DFT results

Formula	Space group	System	Method	Remark	Result	experiment
ordered Mo0.25W0.75Te2	-	nanosheet	PET-OMat-S (machine-learned potential)	-	maximum zone-centre vibrational frequency of the computational cell 272.7 cm⁻¹	-
InBi	P4/nmm	(100) surface, 9.8 Å film	RPBE	-	surface energy per unit area 0.30 J m-2	-
In3GaTe4	I-42m	(100) surface, 8.3 Å film	PBEsol	-	conduction band minimum below the vacuum level 4.54 eV	-
Ti2Mo2CN	I-4m2	neutral Ti vacancy, 30-atom cell, from the pure elements	MACE-MPA-0 (machine-learned potential)	-	defect formation energy 3.49 eV	-
Al2Ga4PN5	#1	-	SevenNet-l3i5 (machine-learned potential)	-	Voigt–Reuss–Hill shear modulus 69.43 GPa; Young's modulus E in the Hill approximation 178.9 GPa; maximum zone-centre vibrational frequency of the computational cell 646.7 cm⁻¹; ΔH_mix relative to Ga6PN5 (Cm) and Al6PN5 (Cm) 5.446 meV per atom; VRH Poisson's ratio 0.288; Vickers hardness (empirical model) 10.48 GPa	-
GaAlB4N6	Cm	neutral N vacancy (site 4 of 6), 36-atom cell, from the pure elements	r2SCAN+D3(BJ)-ATM	-	defect formation energy 4.96 eV	-
YScInN3	Imm2	C substituting for N (next to 1 In, 4 Sc and 1 Y), under -1% of biaxial strain in the (100) plane, 16.7% C	PBE	doubtful: the moment doesn't fit the electron count, so bands are partly filled on this k-mesh	total magnetization of the cell 0.519 Bohr magnetons; largest on-site spin moment 0.174 Bohr magnetons	-
Ge2SSe	Pmc21	sheet, 1 layer	HSE06@PBE	-	calculated direct gap E_g,dir 2.032 eV	bulk Ge2SSe (alloy, Pnma): smallest direct gap 1.38 eV (polarised absorption and photoreflectance)
SnGeO4	Cmmm	(010) surface, 13.1 Å film	r²SCAN	-	ionization energy 7.78 eV	-
ordered Hf0.5Ti0.5O2(100) slab	#119	7.8 Å thick	HSE06	-	ionization energy 7.92 eV	-
PbTiBr6	#146	nanosheet, 2-layer	PBE+D3(BJ)	-	average nearest-neighbour interatomic distance 2.585 Å; thickness t measured between outermost atomic centres 8.946 Å; average interlayer spacing 5.927 Å	-
ordered Hf0.5Zr0.5H2	#74	-	r2SCAN+rVV10	-	ΔE_f -0.61 eV atom⁻¹	-
WMoSi4	C2/m	(100) surface, 7.8 Å film	optB88-vdW	-	calculated bandgap energy 0.00 eV	-
Zr2CN	#164	neutral zirconium vacancy (V_Zr) (next to 6 C), 36-atom supercell	PBE	-	average outward relaxation of the first-neighbor shell around the defect 0.126 Å; max. displacement of host atoms 0.131 Å	-
NbMo2	#164	-	LDA	-	V/N 15.8 Å³ per atom	-
In5AlAs6	#8	-	PBE	-	Voigt–Reuss–Hill shear modulus 26.55 GPa; Young's modulus E in the Hill approximation 67.87 GPa; VRH Poisson's ratio 0.278; Vickers hardness (empirical model) 4.009 GPa	-
TiTaSi4	#38	-	BLYP	-	density of states within about 0.2 eV of the Fermi energy 0.421 states/eV per atom	-
CdZnSnO4	#74	-	SevenNet-0 (machine-learned potential)	-	ΔE_f -1.41 eV atom⁻¹	-
SnGe2N4	#6	neutral antisite germanium on the tin sublattice (Ge_Sn) (site 2 of 2), 28-atom supercell	WC	-	calculated maximum gap around the Fermi energy 0.851 eV; calculated electronic gap between occupied and empty levels 0.851 eV	-
lanthanum yttrium oxide(11-20) slab	#156	5.7 Å thick	PBEsol	-	ionization energy 3.89 eV	-
Ga2AlAs2Sb	Cm	(010) surface, 4.2 Å film	HSE06	-	calculated bandgap energy 2.24 eV	-
PbCaH4	Pmn21	(100) surface, 7.2 Å film	PBEsol	-	ionization energy 4.21 eV	-
t-zirconia	-	zirconium-site titanium (Ti_Zr), substitution level 1/8	SevenNet-l3i5 (machine-learned potential)	-	substitution energy 1.12 eV	-
anti-CdCl2-type Cs2O	R-3m	(11-20) surface, 6.2 Å film	HSE06@PBE	-	ionization energy 3.40 eV	-